First-principles data

[HSE] manganese metasilicate clinopyroxene: lattice constant a = 9.555 Å, lattice constant b = 9.341 Å, lattice constant c = 5.376 Å, cell angle β = 101.73 degrees
[GGA-PBEsol] cristobalite-type boron phosphate (space group I-4): lattice constant a = 4.380 Å, lattice constant c = 6.667 Å; vs experimental value: a = 4.345, c = 6.641 Å (powder, 295 K, X-ray diffraction)
[HSE] strontium nitrate (Sr(NO3)2) (space group Pa-3): lattice constant a = 7.850 Å; vs experimental value: a = 7.78 Å (293 K)
[r²SCANh] berthierite (FeSb2S4) (space group Pnma): lattice constant a = 11.672 Å, lattice constant b = 3.762 Å, lattice constant c = 14.538 Å; vs experimental value: a = 11.423, b = 3.765, c = 14.174 Å (diffraction, on the paper's own axes)
[rVV10] Tl2Hg3S4 (space group C2/c): lattice constant a = 11.804 Å, lattice constant b = 6.839 Å, lattice constant c = 13.320 Å, cell angle β = 115.13 degrees
[GGA-PBE] Sc5Ge3 (space group P6_3/mcm): lattice constant a = 7.965 Å, lattice constant c = 5.907 Å; vs experimental value: a = 7.94, c = 5.88 Å (hexagonal)
[RPBE] Mn3Sn (space group P6_3/mmc): lattice constant a = 5.621 Å, lattice constant c = 4.530 Å; vs experimental value: a = 5.66, c = 4.53 Å (hexagonal DO19)
[r²SCAN+D3] zinc-blende BeS (space group F-43m): lattice constant a = 4.843 Å; vs experimental value: a = 4.865 Å (sphalerite, 298 K)
[RPBE] chalcopyrite silver gallium telluride: lattice constant a = 6.512 Å, lattice constant c = 12.464 Å; vs experimental value: a = 6.301, c = 11.96 Å (chalcopyrite, 298 K)
[revTPSS] KV4O10 (space group Cmcm): lattice constant a = 3.680 Å, lattice constant b = 11.554 Å, lattice constant c = 19.078 Å; vs experimental value: a = 3.678, b = 11.612, c = 18.633 Å (diffraction, on the paper's own axes)
[HSE06+D3] Sr2SnSe5 (space group P2_12_12): lattice constant a = 11.952 Å, lattice constant b = 16.268 Å, lattice constant c = 8.449 Å; vs experimental value: a = 12.028, b = 16.541, c = 8.611 Å (293 K, diffraction, on the paper's own axes)
[r²SCAN0] palladium(II) selenide (PdSe) (space group P4_2/mbc): lattice constant a = 11.599 Å, lattice constant c = 7.034 Å; vs experimental value: a = 11.565, c = 6.998 Å
[HSE06+D3] tetragonal diiron boride: lattice constant a = 5.062 Å, lattice constant c = 4.265 Å; vs experimental value: a = 5.078 Å (CuAl2 type)
[vdW-DF2] filled skutterudite CeRu4P12: lattice constant a = 8.334 Å; vs experimental value: a = 8.042 Å (polycrystal, X-ray diffraction)
[HSE] zircon erbium orthovanadate: lattice constant a = 7.066 Å, lattice constant c = 6.219 Å; vs experimental value: a = 7.06, c = 6.24 Å (ZrSiO4 type)
[r²SCAN+D4] antifluorite sodium selenide (space group Fm-3m): lattice constant a = 6.765 Å; vs experimental value: a = 6.823 Å (antifluorite)
[PBE+U] Magnéli phase V5O9: lattice constant a = 7.026 Å, lattice constant b = 8.484 Å, lattice constant c = 11.175 Å, cell angle α = 74.44 degrees, cell angle β = 71.79 degrees, cell angle γ = 70.49 degrees; vs experimental value: a = 5.47 Å (four-circle X-ray diffraction, on the paper's own axes)
[B3LYP] CsLaP4O12 (space group P2_1): lattice constant a = 7.335 Å, lattice constant b = 9.422 Å, lattice constant c = 8.975 Å, cell angle β = 99.36 degrees
[DFT-LDA] α-KLuW: lattice constant a = 10.462 Å, lattice constant b = 10.139 Å, lattice constant c = 7.339 Å, cell angle β = 130.78 degrees; vs experimental value: a = 10.576, b = 10.214, c = 7.487 Å (single crystal, single-crystal X-ray diffraction, on the paper's own axes)
[r²SCAN+rVV10] ErBiW2O9 (space group Pnma): lattice constant a = 31.696 Å, lattice constant b = 5.602 Å, lattice constant c = 3.922 Å; vs experimental value: a = 32.112, b = 5.64, c = 3.958 Å (293 K, diffraction, on the paper's own axes)
[rVV10] KEuGeS4 (space group P2_1): lattice constant a = 6.707 Å, lattice constant b = 6.656 Å, lattice constant c = 8.568 Å, cell angle β = 107.99 degrees
[r²SCAN+D3] δ-MoN (space group P63mc): lattice constant a = 5.714 Å, lattice constant c = 5.625 Å; vs experimental value: a = 5.725, c = 5.608 Å (hexagonal, N superlattice)
[RPBE] orthorhombic perovskite terbium scandate: lattice constant a = 5.792 Å, lattice constant b = 8.092 Å, lattice constant c = 5.514 Å; vs experimental value: a = 5.73, b = 7.916, c = 5.464 Å (orthorhombic perovskite, Pnma setting, powder X-ray diffraction, on the paper's own axes)
[GGA-PBEsol] rocksalt strontium telluride (space group Fm-3m): lattice constant a = 6.607 Å; vs experimental value: a = 6.659 Å (powder, X-ray diffraction)